Calculated properties

| formula | symmetry | case | method | calculated energy gap [eV] | measured |
|---|---|---|---|---|---|
| rhombohedral SrBaNBr | R-3m, #166 | - | DD-PBE0 | 2.86 | - |
| tetragonal BeZn2CdSe4 | P-42m, #111 | - | evGW0@r2SCAN | 2.76 | - |
| tetragonal La3O4Br | P4/mmm, #123 | - | DFT-LDA | 2.42 | - |
| orthorhombic Cd2ZnSTe2 | Imm2, #44 | - | GW (G₀W₀@HSE06) | 1.69 | - |
| Na2AgP | Cmcm | - | DFT (PBEsol) | 0.62 | - |
| tetragonal KTaN2 | I-42d, #122 | - | r2SCAN meta-GGA | 3.07 | KTaN2 (Pbca): band gap 2.5 eV (powder, diffuse reflectance) |
| monoclinic SrN3Cl | P2_1/m, #11 | - | B3LYP+SOC | 5.98 | - |
| trigonal GeSiC | P3m1, #156 | -1% uniaxial strain along [0001] | HSE06 hybrid DFT | 0.00 | - |